| formula | space group | system | method | remark | V/N [A^3/atom] | measured |
|---|---|---|---|---|---|---|
| bismuth iron oxide | P4mm, no. 99 | - | LDA+U | - | 12.6 | BiFeO3 (R3c): volume = 12.46 Å³/atom (298 K, diffraction) |
| tantalum carbide (TaC₂) | P6/mmm, no. 191 | - | r²SCAN | - | 9.2 | - |
| C8H4N2S2 | P21/c | - | r²SCAN+D3(BJ) | - | 11.5 | volume = 11.69 Å³/atom (153 K, diffraction) |
| HgGa4As4Se | R3m | +1.2% uniaxial strain along [1-100] | PET-MAD-S 1.6+D3(BJ) (machine-learned potential) | - | 23.7 | - |
| intermetallic Rh₂Ag | P3̄m1, no. 164 | - | PET-OMat-S (machine-learned potential) | - | 15.2 | - |
| cobalt aluminum silicide (Co₆Al₅Si) | Cmmm, no. 65 | - | SevenNet-l3i5 (machine-learned potential) | - | 11.5 | - |
| ordered Ba₁.₅Sr₁.₂₅Ca₀.₂₅Mg | C2/m, no. 12 | - | MACE-MPA-0 (machine-learned potential) | - | 48.0 | - |
| C16H8Br8GaS4Se8 | C2/c | -1% uniaxial strain along [001] | r²SCAN+D3(BJ)-ATM | - | 18.9 | unstrained C16H8Br8GaS4Se8 (C2/c): volume = 19.03 Å³/atom (293 K, diffraction) |
| tungsten tin sulfide (WSnS₄) | Cm, no. 8 | - | rev-vdW-DF2 | - | 20.7 | - |
| copper aluminium ditelluride | Pmn2₁, no. 31 | - | WC | - | 27.6 | - |
| molybdenum tin platinum telluride (MoSnPtTe₆) | Cm, no. 8 | - | GGA-PBEsol | - | 26.7 | - |
| intermetallic AgInGa₅ | P4/mmm, no. 123 | +2.4% equibiaxial strain in (110) | r²SCAN | - | 20.0 | - |
| Li₂PbSnS₂Se₂ | P2, no. 3 | -1.5% equibiaxial strain in (001) | GGA-PBEsol | - | 22.8 | - |
| SiCoGe | Pnma | +2% uniaxial strain along [010] | N12 | - | 13.4 | - |
| intermetallic Cu₂InGa₄ | C2/m, no. 12 | - | GGA-PBEsol | - | 17.0 | - |
| GaBNSb | Cmm2 | - | r²SCAN+D3(BJ) | - | 17.9 | - |
| C₁₀H₁₂N₂ | Cc, no. 9 | at a pressure of 0.5 GPa | rVV10 | - | 8.4 | C10H12N2 (Cc) at ambient pressure: volume = 8.86 Å³/atom (100 K, diffraction) |
| tantalum mercury nitride (Ta₃HgN) | Cmcm, no. 63 | - | r²SCAN | - | 15.6 | - |
| Sr2Ag2PSb | P-6m2 | +4.5% biaxial strain in the (10-10) plane | PET-OMAD-S (machine-learned potential) | - | 26.8 | - |
| SrRu₂GeAs | Cm, no. 8 | - | r²SCAN | - | 19.3 | - |
| intermetallic YRuZn₄ | F4̄3m, no. 216 | - | GGA-PBEsol | - | 15.1 | - |
| Ba₆AlSbAs | P6̄, no. 174 | - | PET-OMat-S (machine-learned potential) | - | 42.2 | - |
| BaSrTi2O6 | P4/mmm | -0.8% biaxial strain in the (001) plane | rigid-ion Morse (force field) | - | 12.4 | - |
| lead manganese sulfide (PbMn₂S₆) | P3̄1m, no. 162 | - | r²SCAN | not the ground state | 20.4 | - |
| intermetallic ScPt₂Sn | Cmcm, no. 63 | - | MACE-MPA-0 (machine-learned potential) | - | 18.9 | ScPt2Sn (Fm-3m): volume = 17.28 Å³/atom (diffraction) |
| intermetallic NbGa | Pnma, no. 62 | - | GGA-PBEsol | - | 16.2 | - |
| corundum-type diindium trisulfide | - | +1.5% [0001] uniaxial strain | GGA-PBEsol | - | 22.1 | unstrained In2S3 (R-3c): volume = 21.83 Å³/atom (diffraction) |
| magnesium lead sulfide (MgPb₃S₄) | C2/m, no. 12 | - | GGA-PBEsol | - | 23.7 | - |
| cotunnite-type SnCl2 | Pnma | started as Pnma | rev-vdW-DF2 | - | 25.9 | volume = 26.49 Å³/atom (diffraction) |
| intermetallic Zr₂Ni₂Cu | C2/c, no. 15 | - | GGA-PBEsol | - | 15.0 | - |
| Zr₂NiSbP | P6₃/mmc, no. 194 | +2.4% equibiaxial strain in (0001) | MACE-MPA-0 (machine-learned potential) | - | 18.8 | - |
| AuBiO2 | P63/mmc | - | HSE | - | 18.4 | - |